Simulation summary

Within PBE0@PBE, In3GaSe4 (indium gallium selenide) (Pm) is found to have a theoretical VBM–CBM gap of 1.6 eV. A sheet of InBiSb2Te6 (Cm) (1 layer) was studied in PBE+D3(BJ), where its theoretical VBM–CBM gap equals 0.3 eV. Within PBEsol, the (1 0 0) surface of CsPbBr3 (cesium lead bromide) (I4/mcm) (8.1 Å film) is found to have a theoretical VBM–CBM gap of 2.5 eV. Sc2O3 (P-3m1) was studied in HSE06, where its theoretical VBM–CBM gap equals 5.2 eV. When Sc2O3 (Ia-3) is measured, the band gap is 5.7 eV. 4H-ZnS (P63mc) was studied in HSE06@PBE, where its theoretical VBM–CBM gap equals 3.2 eV. Experimentally, ZnS (P63mc) has a band gap of 3.85 eV (4H). Within rev-vdW-DF2, a sheet of r-BN (R3m) (1 layer) is found to have a theoretical VBM–CBM gap of 4.4 eV. Experiment gives BN (R3m) an optical gap of 6.15 eV (film, 1 layer, 4 K, deep-UV reflectance contrast). Within HSE06@PBE, the (1 1 0) surface of KInS2 (potassium indium sulfide) (I-42d) (7.6 Å film) is found to have a theoretical VBM–CBM gap of 3.2 eV. Within r2SCAN, GeSb2Te4 (R3m) is found to have a theoretical VBM–CBM gap of 0.2 eV. A sheet of SnGeSeTe (Pmc21) (1 layer) was studied in PBE, where its theoretical VBM–CBM gap equals 0.8 eV. Within HSE06@PBE, a sheet of WSSe (P-3m1) (2 layers) is found to have a theoretical VBM–CBM gap of 1.6 eV. In experiments on WSSe (P3m1), the optical gap is 1.84 eV (film, 1 layer, photoluminescence band centre). The (1 1 0) surface of Fe-Ni compound Fe4Ni3 (C2/m) (3.9 Å film) was studied in RPBE, where its theoretical VBM–CBM gap equals 0.0 eV. The (11-20) surface of NaSbTe2 (R-3m) (8.7 Å film) was studied in PBE0@PBE, where its theoretical VBM–CBM gap equals 2.0 eV. Experiment gives bulk NaSbTe2 (alloy, Fm-3m) a band gap of 0.47 eV. Within PBE, the Sn-Bi compound Sn3Bi2 (P-3m1) is found to have a theoretical VBM–CBM gap of 0.0 eV. A (111) film of Fe (about 10 Å thick) was studied in PBE, where its theoretical VBM–CBM gap equals 0.0 eV. W3Si4Ge2 (Fmm2) was studied in PBE, where its theoretical VBM–CBM gap equals 0.0 eV. A sheet of 4H-SnS2 (1 layer) was studied in PBEsol+D3, where its theoretical VBM–CBM gap equals 1.5 eV. In experiments on bulk SnS2 (4-layer polytype, P63mc), the band gap is 2.22 eV (optical absorption). Within r2SCAN, the (11-20) surface of Hg2Cd2SeTe3 (R3m) (9.3 Å film) is found to have a theoretical VBM–CBM gap of 1.2 eV. The (11-20) surface of HgZnSe2 (mercury zinc selenide) (R3m) (6.2 Å film) was studied in HSE06, where its theoretical VBM–CBM gap equals 2.0 eV. Na2TaNbO6 (sodium tantalum niobium oxide) (Fm-3m) was studied in HSE06@PBE, where its theoretical VBM–CBM gap equals 3.7 eV. Within PBE, the (110) surface of zinc-blende GaP (F-43m) (9.7 Å film) is found to have a theoretical VBM–CBM gap of 1.0 eV. In experiments on bulk GaP (F-43m), the band gap is 2.26 eV (approximate). Within r2SCAN, the (11-20) surface of InGa2AlSb4 (indium gallium aluminum antimonide) (R3m) (8.8 Å film) is found to have a theoretical VBM–CBM gap of 1.0 eV. GeSb2Se4 (R3m) was studied in r2SCAN, where its theoretical VBM–CBM gap equals 0.4 eV. the Pd-Au compound PdAu2 (Cmcm) was studied in PBE, where its theoretical VBM–CBM gap equals 0.0 eV. Within LDA, MgIn2S4 (magnesium indium sulfide) (Fd-3m) is found to have a theoretical VBM–CBM gap of 1.5 eV.